| crystal | symmetry | system | method | remark | result | measured |
|---|---|---|---|---|---|---|
| GeSi3O8 | Cmmm | neutral He interstitial, 24-atom cell, from the pure elements | r²SCAN | - | E$_{f}$ 3.2 eV | - |
| C15 ZrMo$_{2}$ | - | - | AM05 | - | density of electronic states g(E) within roughly 0.4 eV on either side of the Fermi level 0.634 states/eV per atom | - |
| CrMoN$_{2}$ | #156 | - | SevenNet-0 (machine-learned potential) | - | G$_{Hill}$ 65.86 GPa; Hill-averaged Young's modulus 184.6 GPa; C$_{11}$ 389.7 GPa; C$_{12}$ 237.3 GPa; C$_{13}$ 235.0 GPa; C$_{33}$ 686.0 GPa | - |
| nickel chromate | - | freestanding sheet | PBE | - | magnetization M 0.3 μ_B/atom | - |
| AlHfN$_{2}$F(11$\bar{2}$0) surface | #187 | 11.6 Å thick film | revPBE | - | ionisation energy 3.9 eV | - |
| Al$_{6}$As$_{4}$SbP | #21 | Te on the As site (site 2 of 2), Te doping level: 12.5% | r²SCAN | - | unit-cell edge length a 5.757 Å; b 17.15 Å; c-axis length 5.801 Å; average nearest-neighbor distance at the 4-coordinate dopant site 2.702 Å; volumetric strain based on volume per atom 1.789 % | - |
| zinc blende ZnS | #216 | neutral Zn vacancy, Zn-rich environment, 32 atoms per supercell | LDA | - | E$_{f}$ 4.1 eV | - |
| Sb4SeTe5 | C2/m | - | r2SCAN+D3(BJ) | doubtful: the gap is so narrow that the bands may be crossed or inverted | computed direct band gap 0.126 eV | - |
| GaAlN$_{2}$(100) surface | #31 | 6.3 Å thick film | PET-MAD-S 1.6 (machine-learned potential) | - | surface energy 2.2 J m-2 | - |
| Ga$_{4}$SbP$_{3}$ | #215 | - | PBEsol | - | volume 22 Å³ per atom | - |
| InAl$_{4}$P$_{3}$As$_{2}$ | #160 | neutral As-on-P antisite (next to 4 Al), 40-atom supercell, referenced to the pure elements | PET-OMat-S (machine-learned potential) | - | E$_{f}$ 0.2 eV | - |
| chalcostibite-type copper antimony diselenide(010) surface | - | 8.1 Å thick film | r²SCAN | - | ionisation energy 5.1 eV | CuSbSe2 (Pnma): ionisation energy = 4.88 eV (hydrazine solution-processed film) |
| Ti$_{2}$Nb$_{2}$CN$_{3}$ | #139 | - | PBE | doubtful: it includes the strain energy of another functional's geometry | TiNbN$_{2}$–TiNbC$_{2}$ mixing energy (P4/mmm endmembers as reference) -28.86 meV atom⁻¹ | - |
| beta-GaAlO$_{3}$(001) surface | - | 5.6 Å thick film | PBE | - | CBM depth below vacuum 4.5 eV | - |
| CsCdBr3 | P63/mmc | - | PET-MAD-S 1.6 (machine-learned potential) | - | volume 35 Å³ per atom | CsCdBr3 (P63mc): volume = 34.87 Å³/atom (293 K, diffraction) |
| α-quartz silica(10$\bar{1}$0) surface | #152 | 10.0 Å thick film | r²SCAN | - | surface energy 2.2 J m-2 | surface energy = 1.03 J/m² (quartz, single crystal, (10-10) face, fracture surface energy, may include dissipation, double cantilever beam cleavage) |